Computed values

PET-MAD-S 1.6 (machine-learned potential) gives rhombohedral CdK4As2 (No. 166) (on the lattice of K4ZnAs2) an elastic constant C44 of 1.77 GPa, a Poisson's ratio (Hill average) of 0.375, a longitudinal speed of sound in a polycrystal of 3.161 km/s, a transverse speed of sound in a polycrystal of 1.412 km/s and an elastic Debye temperature of 143.4 K.
r2SCAN+rVV10 predicts that W2S3Se (P-3m1) (+2.4% biaxial strain in the (0001) plane) has a volume of 19.4 Å³/atom.
PBEsol gives orthorhombic MgSO4 (No. 63) (-0.5% biaxial strain in the (001) plane) a volume of 11.0 Å³/atom. Experimentally, unstrained MgSO4 (Cmcm) has a volume of 11.03 Å³/atom (300 K, diffraction).
LDA predicts that monoclinic NiTi7Si8 (No. 6) (+2.4% biaxial strain in the (001) plane, other dimensions held) has a density of states within about 0.4 eV of the Fermi level of 0.643 states/eV per atom.
PBE gives orthorhombic ordered Sn0.125Ge0.875 (No. 25) (+0.8% biaxial strain in the (001) plane) an energy relative to the unstrained cell of 1.137 meV/atom and a mean in-plane stress, positive in tension of 0.945 GPa.
r2SCAN predicts that orthorhombic ordered Sc0.75In0.25N (No. 65) (+2% uniaxial strain along [001]) has a hole mass (harmonic mean over directions) of 0.448 m_e, an energy relative to the unstrained cell of 5.133 meV/atom and a uniaxial stress, positive in tension of 7.131 GPa.
PBEsol predicts that TiN (on the lattice of InN) has a bulk modulus of 53 GPa. When unstrained TiN (rock-salt, Fm-3m) is measured, the bulk modulus is 318 GPa.
mBJ predicts that alumotantite (TaAlO4) (remark: doubtful) has a hole mass (harmonic mean over directions) of 1.814 m_e.
rev-vdW-DF2 predicts that tetragonal BiLiO2 (No. 99) (remark: doubtful) has a hole mass (harmonic mean over directions) of 0.861 m_e.
PBE predicts that Pd2SiGe (P21) (-3% uniaxial strain along [010]) has a volume of 15.9 Å³/atom.
r2SCAN predicts that hexagonal MoW6N7 (No. 187) (+2% biaxial strain in the (11-20) plane) has a calculated band gap of 0.00 eV.
PBEsol predicts that CaPbNb2O6 (Amm2) has a density of states within about 0.2 eV of the Fermi level of 0.321 states/eV per atom.
r2SCAN predicts that orthorhombic Cu2Li2NCl (No. 71) (+1% biaxial strain in the (010) plane) (remark: doubtful) has a hole mass (harmonic mean over directions) of 1.494 m_e.
PBE gives B-type La2O3 an energy relative to the Ia-3 structure of 29.67 meV/atom.
PBE predicts that rhombohedral AlBNSb (No. 160) has a density of states within about 0.2 eV of the Fermi level of 0.141 states/eV per atom.
LDA gives NiAs-type MoN a density of states within about 0.2 eV of the Fermi level of 0.444 states/eV per atom and a mean Fermi velocity of 7.216 10⁵ m/s.
PBE gives orthorhombic Ni3Pd (No. 65) (remark: doubtful: it includes the strain energy of another functional's geometry) an energy of formation of 0.07 eV/atom.
MACE-MPA-0 (machine-learned potential) predicts that tetragonal GeZr3O8 (No. 139) has a lowest optical phonon at the zone centre (negative if imaginary) of -375.9 cm⁻¹.
MACE-MPA-0 (machine-learned potential) predicts that trigonal Al2CuNi2 (No. 156) has a bulk modulus of 124 GPa.
PET-MAD-S 1.6 (machine-learned potential) predicts that trigonal ordered InP0.5Sb0.5 (No. 156) has a bulk modulus of 51 GPa.
PBE+D3(BJ) predicts that chalcopyrite-type SnZnP2 (-1.5% uniaxial strain along [001]) has an energy relative to the unstrained cell of 0.676 meV/atom and a uniaxial stress, positive in tension of -0.956 GPa.
r2SCAN predicts that monoclinic Ge2Sb2Te5 (No. 8) (+3.6% biaxial strain in the (100) plane, other dimensions held) has an energy relative to the unstrained cell of 19.36 meV/atom and a mean in-plane stress, positive in tension of 2.385 GPa.
MACE-MPA-0 (machine-learned potential) predicts that monoclinic FePdCo2 (No. 11) (-1.5% biaxial strain in the (001) plane) has an energy relative to the unstrained cell of 1.105 meV/atom and a mean in-plane stress, positive in tension of -1.103 GPa.
PET-OMat-S (machine-learned potential) predicts that rutile TiO2 (P42/mnm) has a bulk modulus of 210 GPa. As measured, TiO2 (P42/mnm) has a bulk modulus of 215 GPa (rutile).